DFT results

formula & symmetry & system & method & result & lab value \\
\hline
3R-ScCuO$_{2}$ & - & uniaxial [0001] strain of -3.6% & r²SCAN & a-axis lattice constant 3.270 Å; cell parameter along the c axis 16.48 Å; density ρ 4.587 g cm⁻³; average nearest-neighbour interatomic distance 1.872 Å; shortest Sc–X distance (X in the first shell) 2.116 Å; maximum first-shell Sc–neighbour separation r$_{max}$ 2.116 Å & unstrained ScCuO2 (3-layer polytype, R-3m): a = 3.216, c = 17.089 Å (diffraction) \\
tetragonal LiAgAl$_{2}$Se$_{4}$ & I$\bar{4}$2m, tetragonal & - & HSE & a-axis lattice constant 5.543 Å; cell parameter along the c axis 12.39 Å; density ρ 4.227 g cm⁻³; average nearest-neighbour interatomic distance 2.457 Å; average distance d$_{avg}$ from Se to the 4 nearest atoms 2.502 Å & - \\
trigonal Al$_{5}$InAs$_{6}$ & P$\bar{3}$1m, trigonal & uniaxial [1$\bar{1}$00] strain of -3% & r²SCAN & a-axis lattice constant 6.462 Å; cell parameter along the c axis 6.109 Å; density ρ 5.146 g cm⁻³; average nearest-neighbour interatomic distance 2.617 Å; shortest Al–X distance (X in the first shell) 2.587 Å; maximum first-shell Al–neighbour separation r$_{max}$ 2.722 Å & - \\
monoclinic Ba$_{4}$SiGeS$_{4}$Se$_{4}$ & Pm, monoclinic & uniaxial [010] strain of +0.75% & r²SCAN & a-axis lattice constant 6.965 Å; unit-cell edge length b 6.931 Å; cell parameter along the c axis 9.036 Å; density ρ 4.398 g cm⁻³; average nearest-neighbour interatomic distance 2.507 Å; shortest Ba–X distance (X in the first shell) 3.197 Å & - \\
BaAg2TiF8 & P2/m & -1.5% biaxial strain in the (100) plane & r²SCAN & a-axis lattice constant 4.584 Å; unit-cell edge length b 7.494 Å; cell parameter along the c axis 5.426 Å; density ρ 4.956 g cm⁻³; average nearest-neighbour interatomic distance 2.095 Å; (100) out-of-plane strain 1.274 % & - \\
CsZn4BiAs2 & P4/mmm & +1% uniaxial strain along [001] & r²SCAN & a-axis lattice constant 4.259 Å; cell parameter along the c axis 11.27 Å; density ρ 6.119 g cm⁻³; average nearest-neighbour interatomic distance 2.725 Å; shortest As–X distance (X in the first shell) 2.517 Å; maximum first-shell As–neighbour separation r$_{max}$ 2.517 Å & - \\
α-ThSi2-type LaGe$_{2}$ & I4$_{1}$/amd, tetragonal & uniaxial [001] strain of +1.5% & r²SCAN & a-axis lattice constant 4.281 Å; cell parameter along the c axis 15.87 Å; density ρ 6.492 g cm⁻³; average nearest-neighbour interatomic distance 2.794 Å; shortest Ge–X distance (X in the first shell) 2.545 Å; maximum first-shell Ge–neighbour separation r$_{max}$ 2.589 Å & unstrained LaGe2 (α-ThSi2 type, I41/amd): a = 4.321, c = 14.209 Å, density 7.059 g/cm³ (pycnometric) \\
tetragonal LaIr$_{2}$Ga$_{2}$ & I4/mmm, tetragonal & - & GGA-PBEsol & a-axis lattice constant 4.260 Å; cell parameter along the c axis 10.11 Å; density ρ 11.99 g cm⁻³; average nearest-neighbour interatomic distance 2.629 Å & - \\
rhombohedral SnPS$_{3}$ & R$\bar{3}$, rhombohedral & - & r2SCAN+rVV10 & a-axis lattice constant 6.587 Å; cell parameter along the c axis 19.22 Å; density ρ 3.392 g cm⁻³; average nearest-neighbour interatomic distance 2.208 Å; average distance d$_{avg}$ from P to the 4 nearest atoms 2.078 Å & SnPS3 (monoclinic, second modification): density 3.56 g/cm³ \\
CdNbPt2 & P4/mmm & - & r²SCAN & a-axis lattice constant 2.880 Å; cell parameter along the c axis 8.017 Å; density ρ 14.87 g cm⁻³; average nearest-neighbour interatomic distance 2.818 Å & - \\
tetragonal WRuNi$_{2}$ & P4/mmm, tetragonal & - & r²SCAN & a-axis lattice constant 3.634 Å; cell parameter along the c axis 3.782 Å; density ρ 13.38 g cm⁻³; average nearest-neighbour interatomic distance 2.569 Å & - \\
monoclinic LuBrI$_{2}$ & P2$_{1}$/m, monoclinic & (010) plane strained biaxially by -1.5% & r2SCAN+D3(BJ) & a-axis lattice constant 8.082 Å; unit-cell edge length b 3.929 Å; cell parameter along the c axis 9.663 Å; density ρ 5.889 g cm⁻³; average nearest-neighbour interatomic distance 2.935 Å; shortest I–X distance (X in the first shell) 2.994 Å & - \\